Crystal; Space group; System; Method; Remark; Result; observed
ordered Sn0.125Si0.375Ge0.5; No. 38; -; r2SCAN; -; theoretical E_gap 0.24 eV; -
SnPt2S2Te2Se2; -; 2D slab; LDA; -; enthalpy of mixing from the two-dimensional end members SnPt2S2Se4 and SnPt2S2Te4 of the same structure type 2.559 meV/atom; -
YScTa2O8; No. 3; Zr_{Sc} center, 1/4 substitution; PBE; -; substitution energy 1.80 eV; -
ordered HfGe1.5Si0.5N4; No. 6; -; PET-MAD-S 1.6 (machine-learned potential); -; Debye temperature from elastic constants 312.9 K; -
ordered HfPtSe1.5S0.5Te2; -; 2D slab; PET-OMAD-S (machine-learned potential); -; formation energy from the elements -0.66 eV/atom; -
YInN2(110) surface; No. 123; film thickness 9.6 Å; PBEsol; doubtful: it includes the strain energy of another functional's geometry; surface energy γ 0.96 J/m^2; -
Y2CSe; R-3m; (11-20) surface, 5.6 Å film; PBEsol; -; surface energy γ 1.71 J/m^2; -
4H-ZnS(11-20) surface; No. 186; film thickness 5.8 Å; RPBE; doubtful: it includes the strain energy of another functional's geometry; surface energy γ 0.40 J/m^2; -
CaSbAsO6; P312; neutral Ca interstitial, 27-atom cell; PBEsol; doubtful: the result may have an error that comes from the set-up or the analysis; maximum displacement of a host atom from its unrelaxed position 2.813 Å; -
ordered ZrGe0.5Si1.5; No. 12; -; LDA; -; mean density of states in a window of roughly ±0.4 eV centred on E_F 0.263 states/eV per atom; -
BP; -; Si_{B} center in a sheet, 1/16 substitution; PBE; -; largest single-site spin moment (m_max) 0.140 μB; -
ordered CdS0.4Se0.4Te0.2(100) surface; No. 119; film thickness 4.3 Å; PBE; -; E_vac − E_CBM 3.51 eV; -
ScAl2B5N8; Cm; -; PBEsol; -; average volume per atom 7.9 Å³ per atom; -
Ni3Zn2O8; No. 186; V_{Zn}⁰ center (6-fold site), 26-atom supercell, referenced to the pure elements; PBE; -; energy of formation 5.16 eV; -
Ga3AlO6; Cm; N substituting for O (site 3 of 6), 8.33% N; r2SCAN; -; "theoretical largest spacing between adjacent energy levels near the Fermi level 2.216 eV; theoretical energy separation between the highest filled and lowest empty states 0.874 eV"; Al0.5Ga1.5O3 (alloy, monoclinic beta, C2/m): band gap = 5.15 eV (film, XPS energy loss onset)
barringerite (Fe2P); -; -; optB88-vdW; -; largest single-site spin moment (m_max) 2.054 μB; ordered moment = 1.7 μB (single crystal, for Fe, 77 K, polarized neutron diffraction at liquid-nitrogen temperature)
In2BAs3; Imm2; (100) surface, 5.9 Å film; RPBE; -; ionization potential (IP) 4.69 eV; -
Sc3CoC4(010) surface; No. 71; film thickness 4.3 Å; PBEsol; -; mean density of states in a window of roughly ±0.2 eV centred on E_F 0.554 states/eV per atom; -
NaSrIn3P4; No. 215; -; HSE06@PBE; -; "theoretical largest spacing between adjacent energy levels near the Fermi level 0.757 eV; theoretical energy separation between the highest filled and lowest empty states 0.757 eV"; -
ordered Hf0.75Zr0.25Se1.5S0.5; -; 2D slab; GLLB-SC; -; hole effective mass m_h* harmonically averaged over directions 0.234 m_e; -
rhombohedral CsGeBr3(11-20) surface; -; film thickness 4.0 Å; PBE; -; ionization potential (IP) 5.74 eV; -
Ge3Si3N8; R-3m; neutral Ge-on-Si antisite, 28-atom cell; PBE; -; "mean radial displacement of the defect's first coordination shell (positive outward) 0.064 Å; maximum displacement of a host atom from its unrelaxed position 0.071 Å"; -
Co; Fm-3m; (001) surface, 12.1 Å film; PBEsol; -; surface energy γ 2.92 J/m^2; Co (Fm-3m): mean surface energy = 2.282 J/m² (high temperature, near melting point)
AuPt(110) surface; No. 123; film thickness 5.9 Å; EAM (force field); -; surface energy γ 0.88 J/m^2; -